Computed values

AuGeTaO5 (C2/c); DSH+SOC; theoretical band gap 3.70 eV
Na2PtSe2 (Cmc21), -1.2% uniaxial strain along [010]; HSE; volume 22.7 Å³ per atom
zinc metagermanate (Amm2); GGA-PBEsol; lowest optical phonon at the zone centre (negative if imaginary) 42.17 cm⁻¹; mean electronic relative permittivity 3.429; long-wavelength refractive index (mean over directions) 1.852
FePbF6 (Fm-3m); GGA-PBEsol; bulk modulus 54 GPa
Li2SiS3 (Cc); r²SCAN+D3(BJ)-ATM; mean electronic relative permittivity 4.048; long-wavelength refractive index (mean over directions) 2.012
Nb2Se3 (P2_1/m); PET-OMAD-S (machine-learned potential); shear modulus (Hill average) 39.39 GPa; Young's modulus (Hill average) 102.0 GPa; Poisson's ratio (Hill average) 0.295; longitudinal speed of sound in a polycrystal 4.353 km/s; transverse speed of sound in a polycrystal 2.348 km/s; elastic Debye temperature 289.2 K [lab value: Debye temperature 223 K (monoclinic, Mo2S3 type, single crystal, calorimetric, relaxation calorimetry)]
Hf3TiRh2 (P4mm), -2.25% biaxial strain in the (001) plane; PET-OMAD-S (machine-learned potential); lowest optical phonon at the zone centre (negative if imaginary) 67.11 cm⁻¹
Nb2PtAu (Cmmm); GGA-PBEsol; bulk modulus 229 GPa
Rb2MgI3Cl (Immm); r²SCAN+D3(BJ) (remark: without LO-TO splitting); highest zone-center phonon frequency 275 cm⁻¹
Na4BrCl3 (Pm-3m); r²SCAN; volume 22.9 Å³ per atom
C2Si3 (Imm2); r²SCAN; volume 11.9 Å³ per atom
NbGeP (P4/nmm); GGA-PBEsol; elastic constant C33 386.1 GPa; elastic constant C44 47.25 GPa; Poisson's ratio (Hill average) 0.283; longitudinal speed of sound in a polycrystal 6.359 km/s; transverse speed of sound in a polycrystal 3.499 km/s; elastic Debye temperature 464.3 K